Task: estimate the HSE06@PBE result for the orthorhombic SnSi$_2$Ge$_3$ (010) surface (Imm2) (6.0 Å thick hydrogen-passivated film).
Answer: computed E$_{gap}$ 1.7 eV

Task: estimate the PBE0@PBE result for a sheet of InGaSe2 (R3m) (2 layers).
Answer: computed E$_{gap}$ 2.3 eV

Task: estimate the non-SCC DFTB+LJ (tight binding) result for the cubic C (110) surface (Fd$\bar{3}$m) (20.1 Å thick hydrogen-passivated film).
Answer: computed E$_{gap}$ 7.7 eV
When bulk C (diamond, Fd-3m) is measured, the band gap is 5.3 eV (0 K).

Task: estimate the HSEsol result for Zr2SnSiO8 (I-4m2).
Answer: computed E$_{gap}$ 5.1 eV

Task: estimate the B3LYP result for monoclinic ordered AlAs$_{0.5}$Sb$_{0.5}$ (Cm).
Answer: computed E$_{gap}$ 1.6 eV

Q: What does HSE06 give for a nanosheet of triclinic MoTe$_4$Br (P$\bar{1}$) (2-layer)?
A: The computed E$_{gap}$ is 1.4 eV.

Q: What does HSE06@PBE give for thenardite (Na$_2$SO$_4$)?
A: The computed E$_{gap}$ is 7.4 eV.

Task: estimate the PBEsol result for the (110) surface of rock-salt SrTe (Fm-3m) (4.7 Å film).
Answer: computed E$_{gap}$ 2.3 eV
As measured, bulk SrTe (Fm-3m) has a smallest direct gap of 3.6 eV (optical spectroscopy).

Task: estimate the r2SCAN+rVV10 result for the CuAu-type BiNa (110) surface (thickness t = 4.8 Å).
Answer: computed E$_{gap}$ 0.0 eV
When bulk BiNa (P4/mmm) is measured, the band gap is 0 eV (a metal, no gap).

Q: What does HSE06@PBE give for the trigonal ordered Mg$_{0.25}$Cd$_{0.5}$Zn$_{0.25}$S (11$\bar{2}$0) surface (P3m1) (thickness t = 6.0 Å)?
A: The computed E$_{gap}$ is 3.4 eV.

Q: What does PBEsol give for the ε-TaN (10$\bar{1}$0) surface (P$\bar{6}$2m) (thickness t = 16.4 Å)?
A: The computed E$_{gap}$ is 0.0 eV.
As measured, bulk TaN (ε, hexagonal, P-62m) has a band gap of 0 eV (a metal, no gap).

Task: estimate the HSE06@PBE result for the monoclinic GeSi$_2$N$_4$ (010) surface (P2$_1$/m) (thickness t = 5.9 Å).
Answer: computed E$_{gap}$ 3.0 eV

Q: What does PBEsol give for the (110) surface of 3C-SiC (F-43m) (20.1 Å film, hydrogen-capped)?
A: The computed E$_{gap}$ is 1.4 eV.
Measurements on bulk SiC (3C, zincblende, F-43m) find a band gap of 2.4 eV (298 K).

Q: What does PBE give for the (101) face of tetragonal Cu$_2$TlTe$_2$ (copper thallium telluride) (I4/mmm) (thickness t = 3.9 Å)?
A: The computed E$_{gap}$ is 0.0 eV.

Task: estimate the r²SCAN result for the (0001) surface of Fe2S3 (R-3c) (11.7 Å film) (remark: doubtful).
Answer: computed E$_{gap}$ 0.0 eV

Q: What does r2SCAN+rVV10 give for monoclinic W$_3$S$_4$Se$_2$ (Cm)?
A: The computed E$_{gap}$ is 0.9 eV.

Q: What does PBE give for the (11$\bar{2}$0) face of trigonal Nb$_3$VC$_2$ (niobium vanadium carbide) (P3m1) (thickness t = 7.7 Å)?
A: The computed E$_{gap}$ is 0.0 eV.

Q: What does r²SCAN give for the monoclinic ordered PbSe$_{0.8}$Te$_{0.2}$ (110) surface (C2/m) (thickness t = 8.2 Å)?
A: The computed E$_{gap}$ is 1.2 eV.

Q: What does HSE03 give for the monoclinic Al$_6$P$_3$As$_2$Sb (100) surface (C2) (thickness t = 12.0 Å)?
A: The computed E$_{gap}$ is 1.3 eV.

Task: estimate the HSE06 result for the zinc blende BP (110) surface (F$\bar{4}$3m) (thickness t = 16.0 Å).
Answer: computed E$_{gap}$ 1.2 eV
Measurements on bulk BP (zinc blende, F-43m) find a band gap of 2.0 eV.

Q: What does PBE give for a nanosheet of monoclinic WSeS (C2/m) (1 layer thick)?
A: The computed E$_{gap}$ is 1.8 eV.
Experimentally, WSeS (P3m1) has an optical gap of 1.84 eV (film, 1 layer, photoluminescence band centre).

Task: estimate the HSE06@PBE result for the rhombohedral AgLi$_3$PCl (11$\bar{2}$0) surface (R3m) (thickness t = 3.5 Å).
Answer: computed E$_{gap}$ 2.0 eV

Task: estimate the PBE0@PBE result for monoclinic ordered Sb$_2$Se$_{0.5}$Te$_{2.5}$ (C2/m) (remark: doubtful: the step to a band edge, which was taken from another method's bands, may not hold here).
Answer: computed E$_{gap}$ 0.2 eV

Q: What does HSE06@PBE give for orthorhombic BAlN$_2$ (Pmn2$_1$)?
A: The computed E$_{gap}$ is 5.6 eV.

Q: What does HSE06@PBE give for a nanosheet of monoclinic ordered GaTeCl$_{0.5}$I$_{0.5}$ (P2/m) (1 layer thick)?
A: The computed E$_{gap}$ is 2.5 eV.

Task: estimate the PBEsol result for the (001) face of orthorhombic Ta$_2$NbC$_3$ (tantalum niobium carbide) (Immm) (thickness t = 4.8 Å).
Answer: computed E$_{gap}$ 0.0 eV

Task: estimate the PBE+D3(BJ) result for the (100) surface of orthorhombic ZnSiN2 (Pna21) (10.6 Å film).
Answer: computed E$_{gap}$ 2.0 eV

Task: estimate the PW91 result for the (001) surface of HfOS (P213) (11.3 Å film).
Answer: computed E$_{gap}$ 2.1 eV

Task: estimate the r²SCAN result for the orthorhombic ordered Sc$_{0.8}$In$_{0.2}$N (010) surface (Immm) (thickness t = 9.0 Å).
Answer: computed E$_{gap}$ 1.1 eV

Task: estimate the PBEsol result for rhombohedral Bi$_2$ScFeO$_6$ (bismuth scandium iron oxide) (R3) (remark: doubtful).
Answer: computed E$_{gap}$ 0.8 eV

Task: estimate the HSE06@PBE result for M'-TaYO$_4$ (P2/c).
Answer: computed E$_{gap}$ 5.9 eV
Measurements on it find an optical gap of 5.1 eV (at an unstated temperature, from absorption and luminescence, on a powder).

Task: estimate the r²SCAN result for the (11$\bar{2}$0) face of rhombohedral Mo$_2$N (molybdenum nitride) (R$\bar{3}$m) (thickness t = 4.4 Å).
Answer: computed E$_{gap}$ 0.0 eV
When bulk Mo2N (phase not stated) is measured, the band gap is 0 eV (a metal, no gap).